PBEsol run on InGa2Al3P6 (space group R3) finished: bulk modulus = 82 GPa
SevenNet-l3i5 (machine-learned potential) run on YAgO2 (space group R-3m) finished: bulk modulus = 106 GPa
PBEsol run on L21 TiFe2Si finished: bulk modulus = 251 GPa
MACE-MPA-0 (machine-learned potential) run on Mg2TiGeO6 (space group C2/m) finished: bulk modulus = 163 GPa
PET-MAD-S 1.6 (machine-learned potential) run on LaLu2Co2B2O3 (space group I4/mmm) finished: bulk modulus = 139 GPa
r²SCAN run on TiTaNiGa5 (space group P4/mmm) finished: bulk modulus = 135 GPa
PBEsol run on Pd2NiIn (space group P4/mmm), with the lattice vectors of Pd2AuIn finished: bulk modulus = 98 GPa
BEEF-vdW run on HfZrAl (space group P63/mmc) finished: bulk modulus = 110 GPa
vdW-DF-cx run on Cs2LiInCl6 (space group Fm-3m) finished: bulk modulus = 26 GPa
PBEsol run on CuInSiTe4 (space group I-4) finished: bulk modulus = 31 GPa
PBEsol run on Rb3NbO8 (space group I-42m) finished: bulk modulus = 32 GPa
PET-MAD-S 1.6 (machine-learned potential) run on Sr5Ga5Sn (space group P-6m2) finished: bulk modulus = 37 GPa
r²SCAN run on RuIr3 (space group Pm-3m) finished: bulk modulus = 370 GPa; vs experiment: Ir0.75Ru0.25 (alloy, Fm-3m): bulk modulus 332 GPa (X-ray diffraction in a diamond anvil cell)
PBEsol run on Pd2AuIn (space group P4/mmm) finished: bulk modulus = 168 GPa
rVV10 run on HfPt2S3Se3 (space group P3m1) finished: bulk modulus = 47 GPa
PBEsol run on Hf3Zr3PtLi (space group R3) finished: bulk modulus = 111 GPa
MACE-MPA-0 (machine-learned potential) run on Mg3Pd4In2 (space group P-3m1) finished: bulk modulus = 87 GPa
PET-OMat-S (machine-learned potential) run on Y2Al3 (space group Cmcm), on the lattice of Y2Ga3 finished: bulk modulus = 73 GPa
PBEsol run on Nb6AgHg3 (space group Amm2) finished: bulk modulus = 142 GPa
HSE03 run on ZrSb (space group P213) finished: bulk modulus = 114 GPa
r²SCAN run on FrAg2CuSe2 (space group C2/m) finished: bulk modulus = 15 GPa
r²SCAN run on Y2PbSi (space group Amm2) finished: bulk modulus = 74 GPa
SevenNet-0 (machine-learned potential) run on CoAl5 (space group P-62m) finished: bulk modulus = 115 GPa
PET-OMat-S (machine-learned potential) run on TiPt2Si6 (space group P-3m1) finished: bulk modulus = 124 GPa